As3Ga2In4Sb3 (#115) (under uniaxial strain of +3% in the [110] direction, other dimensions fixed) was studied in GGA-PBE, where its mean distance to the nearest neighbour equals 2.698 Å, its shortest distance from Sb to its first shell of neighbours equals 2.719 Å and its longest distance from Sb to its first shell of neighbours equals 2.853 Å.
Within GGA-PBE, AlAs2Ga (#8) (remark: doubtful: it includes the strain energy of another functional's geometry) is found to have an energy relative to the Pm order of -0.205 meV/atom.
Within r²SCAN, Br6Cs2GePb (#225) is found to have a formation energy of -1.46 eV per atom.
AlB4GaN6 (#6) (biaxially strained by -3% in the (001) plane, cell otherwise fixed) was studied in r²SCAN, where its energy relative to the unstrained cell equals 32.24 meV/atom and its mean in-plane stress, positive in tension equals -23.93 GPa.
Within GGA-PBEsol, KWN2F (P4/mmm) is found to have a volume of 13.0 Å³ per atom.
Within GGA-PBEsol, L12 Co3Ta is found to have a density of states within about 0.2 eV of the Fermi level of 0.899 states/eV per atom and a mean Fermi velocity of 2.711 10⁵ m/s.
MoVS4 (P-6m2) (-0.8% biaxial strain in the (0001) plane) was studied in PBE+D3(BJ), where its strain normal to the (0001) plane equals 0.291 %.
Within GGA-PBE, KMnP (#129) (remark: not the ground state) is found to have a magnetic moment of 0.55 μB per atom.
HfO8Si3 (#10) was studied in GGA-PBEsol, where its electron effective mass equals 0.76 electron masses.
B3In2N5 (#160) was studied in GGA-PBEsol, where its volume equals 9.3 Å³ per atom.
rutile O2Sn was studied in revTPSS, where its volume equals 12.5 Å³ per atom. Measurements on it find a volume of 11.92 Å³/atom (diffraction).
orthorhombic perovskite CdO3Sn was studied in MACE-MPA-0 (machine-learned potential), where its energy relative to the Cm structure equals -97.12 meV/atom.
Within r²SCAN, CdMgTe2 (#156) is found to have an electron effective mass of 0.14 electron masses.
Nb3Si (#221) was studied in GGA-PBEsol, where its density of states within about 0.2 eV of the Fermi level equals 0.986 states/eV per atom and its mean Fermi velocity equals 3.035 10⁵ m/s.
O8P2Te (#12) was studied in PBE+D3(BJ), where its volume equals 12.8 Å³ per atom.
Within SCAN, O6RuSr2Zr (#87) (uniaxial strain ε = +3.6% along [100]) is found to have a density of states within about 0.2 eV of the Fermi level of 0.223 states/eV per atom, a spin polarisation near the Fermi level of -100 % and a largest spin moment on one atom of 1.447 μB.